Simulation summary

formula & symmetry & case & method & remark & result & experiment \\
\hline
triclinic In₇GaPAs₇ & #1 & neutral As vacancy (site 2 of 7), 32-atom cell, from the pure elements & r2SCAN meta-GGA & - & energy of formation 2.81 eV & - \\
trigonal potassium bismuth sulfide & #164 & - & sX-LDA & - & calculated band gap 1.55 eV & KBiS2 (R-3m): band gap = 1.55 eV (powder, diffuse reflectance) \\
BiVO4 & Pbcn & (010) surface, 11.9 Å film & DFT (PBEsol) & - & surface energy per unit area 0.33 J/m² & - \\
rhombohedral triiron tetraselenide & #148 & Ni-for-Fe substitution, 1 in 12 & HSE06 hybrid DFT & - & net μ_spin per cell 28 μ_B; largest local spin magnetic moment μ_spin 2.931 μ_B & - \\
orthorhombic Zr₂Co₂Al & #71 & - & r2SCAN meta-GGA & - & mean density of states in a window of roughly ±0.2 eV centred on EF 0.856 states/eV per atom & - \\
(001) monoclinic potassium tetraiodoaurate surface & #14 & 20.3 Å film & HISS & - & calculated band gap 1.53 eV & - \\
Sc6ZrS8 & Fm-3m & neutral S interstitial, 30-atom cell & r2SCAN meta-GGA & - & mean density of states in a window of roughly ±0.4 eV centred on EF 0.433 states/eV per atom & - \\
(11-20) trigonal MgCd₃S₃Se surface & #156 & 10.4 Å film & HSE06 hybrid DFT & - & avg. NN distance rNN 2.489 Å; distance between the top and bottom atomic planes of the slab 9.047 Å; shortest interatomic distance 2.372 Å & - \\
rhombohedral CaLaPTe & #160 & neutral La on the Ca site, 28-atom cell, from the pure elements & HSE06 hybrid DFT & doubtful: it includes the strain energy of another functional's geometry & energy of formation -0.40 eV & - \\
rhombohedral In₄GaAsSb₄ & #160 & - & DFT (PBEsol) & - & c33 87.69 GPa; c44 20.33 GPa; isotropic Poisson ratio (VRH) 0.290; empirically estimated Vickers hardness 3.395 GPa; speed of sound (longitudinal, polycrystalline) 3.673 km s⁻¹; polycrystalline transverse sound velocity 1.996 km s⁻¹ & - \\
monoclinic NiGeP₃ & #9 & - & HSE06 hybrid DFT & - & calculated band gap 0.00 eV & - \\
(10-10) hexagonal SrPt₂Ge surface & #194 & 11.3 Å film & r2SCAN+SOC & - & WF 3.81 eV & - \\